{"formula": "L10 NiZn", "xc": "PBEsol", "remark": "doubtful: it includes the strain energy of another functional's geometry", "energy relative to the CsCl type structure [meV/atom]": -15.67}
{"formula": "orthorhombic perovskite BaTiO3", "case": "(001) in-plane biaxial strain of +2%", "xc": "rigid-ion Morse (force field)", "remark": "doubtful", "energy relative to the unstrained cell [meV/atom]": 10.64, "mean in-plane stress, positive in tension [GPa]": 6.446}
{"formula": "Ca2SiN2Cl2", "sg": "C2/m", "case": "at 2 GPa", "xc": "PBE", "bulk modulus [GPa]": 53}
{"formula": "orthorhombic SiC", "sg": "Pmm2", "case": "(010) in-plane biaxial strain of -1.2%", "xc": "r2SCAN", "longest distance from C to its first shell of neighbours [Å]": 1.882, "strain normal to the (010) plane [%]": 0.575}
{"formula": "RuNi", "sg": "P4/mmm", "case": "on the lattice of RuIr", "xc": "r2SCAN", "net magnetic moment [μB per atom]": 1.35}
{"formula": "CoBr2", "case": "ultrathin sheet", "xc": "PBEsol", "calculated band gap [eV]": 0.00}
{"formula": "monoclinic InGa3O6", "sg": "Cm", "case": "+2.4% [001] uniaxial strain", "xc": "PBE", "longest distance from O to its first shell of neighbours [Å]": 2.234, "mean transverse strain [%]": -0.792}
{"formula": "tetragonal Al4P3As", "sg": "I-42m", "xc": "LDA", "calculated smallest direct gap [eV]": 1.376}
{"formula": "Si2N2O", "sg": "Cmc21", "case": "+3% biaxial strain in the (100) plane", "xc": "PBEsol", "volume [Å³ per atom]": 12.5, "lab value": "unstrained Si2N2O (Cmc21): volume 11.82 Å³/atom (diffraction)"}
{"formula": "filled skutterudite CeFe4P12", "sg": "Im-3", "xc": "PBE", "remark": "doubtful: the gap is so narrow that the bands may be crossed or inverted", "calculated band gap [eV]": 0.04, "lab value": "band gap 0.1 eV (filled skutterudite, NMR)"}
{"formula": "wurtzite BeO", "sg": "P63mc", "case": "+1.12% shear strain between [0001] and [11-20]", "xc": "PBEsol", "calculated band gap [eV]": 7.45, "lab value": "unstrained BeO (wurtzite, P63mc): band gap 10.6 eV"}
{"formula": "ZrTiSi2", "sg": "Pmn21", "xc": "PET-MAD-S 1.6 (machine-learned potential)", "bulk modulus [GPa]": 132}